1. orthorhombic BiCs3Pd [Cmcm, No. 63]: r2SCAN+rVV10 volume 45 Å³ per atom
2. (C2Cl6)(Cl2)2(NH3)2 [P-3m1]: r2SCAN+D4 density 1.55 g/cm³
3. monoclinic FeO6Pb2Sb [C2, No. 5]: r2SCAN meta-GGA density 8.15 g/cm³, cohesive energy 4.36 eV/atom, states at Fermi level 0.11 per eV per atom
4. rock-salt HoSe [Fm-3m]: r2SCAN meta-GGA volume 23 Å³ per atom [experiment: volume 22.74 Å³/atom (diffraction)]
5. orthorhombic CaIn2Ir [Cmcm, No. 63]: r2SCAN meta-GGA density 8.57 g/cm³, energy above competing phases -38 meV/atom, cohesive energy 4.06 eV/atom, states at Fermi level 0.49 per eV per atom
6. monoclinic Cu2N4SiW [Pc, No. 7]: a learned potential, on a structure that the potential relaxed and DFT didn't volume by a learned potential, on a structure that it relaxed and DFT didn't 11.19 Å³ per atom, formation energy by a learned potential, on a structure that it relaxed and DFT didn't -0.258 eV per atom, energy above rivals by a learned potential, on a structure that it relaxed and DFT didn't 250 meV per atom
7. rhombohedral K3N4NaO12 [R3, No. 146], pair: K Na: a learned potential height of the lowest other order in the smallest cells, or in any if it lies clearly below the crystal, by a learned potential, in cells that it relaxed and DFT didn't -9 meV per atom
8. monoclinic O6OsSbSr2 [P2_1/c, No. 14]: r2SCAN meta-GGA volume 14 Å³ per atom
9. monoclinic FeO5SiTi [C2/c, No. 15]: r2SCAN meta-GGA formation energy -2.7 eV per atom
10. monoclinic ClInLa2Se4 [C2/m, No. 12]: r2SCAN+rVV10 formation energy -1.9 eV per atom
11. hexagonal CoNi2Se3 [P6_3/mmc, No. 194]: r2SCAN meta-GGA formation energy -0.3 eV per atom
12. tetragonal AgF4Tl [I-4m2, No. 119]: r2SCAN+rVV10 volume 19 Å³ per atom
13. trigonal B2Os2ReW [P3m1, No. 156]: r2SCAN meta-GGA bulk modulus 371 GPa
14. monoclinic O6SiThTi [Cm, No. 8]: r2SCAN meta-GGA formation energy -3.4 eV per atom
15. Pb2OF2 [P42/mcm]: HSE06 hybrid DFT calculated least direct gap 4.07 eV, calculated band gap with spin-orbit coupling 3.73 eV, density 7.46 g/cm³, energy above competing phases 11 meV/atom [experiment: Pb2OF2 (P42/nmc): density 8.16 g/cm³ (single crystal, measured density)]
16. monoclinic titanous fluoride [C2/c, No. 15]: r2SCAN+U density 3.15 g/cm³, energy above competing phases -182 meV/atom [experiment: TiF3 (R-3c): density 3 g/cm³ (powder)]
17. rhombohedral CsScTe5Zn3 [R3m, No. 160]: r2SCAN meta-GGA formation energy -0.9 eV per atom
18. cubic CoLiPd2 [Fm-3m, No. 225]: r2SCAN meta-GGA formation energy -0.2 eV per atom
19. trigonal Al2Ba3Si4 [P-3m1, No. 164]: r2SCAN meta-GGA shear modulus 39 GPa, Young's modulus 94 GPa
20. hexagonal LiScSn [P6_3/mmc, No. 194], no spin: r2SCAN meta-GGA shear modulus 52 GPa, Young's modulus 121 GPa
21. hexagonal CrCsNaO4 [P6_3, No. 173]: r2SCAN+rVV10 shear modulus 9 GPa, Young's modulus 25 GPa
22. tetragonal Al2Ba3La2O10 [I4/mmm, No. 139]: r2SCAN meta-GGA formation energy -3.1 eV per atom
23. monoclinic Cl3CrTl [P2_1/c, No. 14]: PBEsol+DMFT at 600 K, paramagnetic largest instantaneous local moment along one axis by DMFT 4.01 μB, paramagnet's largest lasting local moment along one axis by DMFT 4.0 μB
24. rhombohedral AgSbSeTe [R3m, No. 160]: HSE06+D3 net magnetic moment 0.0 μB per atom
25. Ruddlesden-Popper barium orthoplumbate: r2SCAN, harmonic lowest optical phonon at Γ (negative if imaginary) by r2SCAN 72 cm⁻¹, highest phonon at Γ without the LO shift by r2SCAN 557 cm⁻¹, lowest phonon among the waves that double the cell (negative if imaginary) by r2SCAN -56 cm⁻¹, most imaginary phonon (negative, or 0 if there is none) by r2SCAN -56 cm⁻¹, top of the phonon spectrum by r2SCAN 644 cm⁻¹
26. orthorhombic sodium nickel trifluoride [Pnma, No. 62]: r2SCAN+rVV10 volume 11 Å³ per atom [experiment: volume 11.42 Å³/atom (293 K, diffraction)]
27. ZnSc2S4 [Fd-3m], gap: HSE06, wavelength: 589, thickness: 500: r2SCAN+rVV10 with independent particles and HSE06's gap, at 589 nm refractive index at 589 nm 2.74, birefringence at 589 nm 0.000
28. tetragonal NbSTa [P4/nmm, No. 129]: DFT (PBE) formation energy -0.7 eV per atom
29. triclinic Mo2PbS6Sn [P1, No. 1]: r2SCAN+rVV10 bulk modulus 45 GPa
30. monoclinic Fe3(H2PO4)(PO4)(OH)5·H2O [Cm, No. 8]: r2SCAN+U+rVV10 energy above competing phases 41 meV/atom
31. orthorhombic sodium beryllate [Ibam, No. 72]: r2SCAN meta-GGA density 2.85 g/cm³, energy above competing phases -13 meV/atom, cohesive energy 4.40 eV/atom
32. orthorhombic CsH2Tl [Cmcm, No. 63]: r2SCAN meta-GGA formation energy -0.1 eV per atom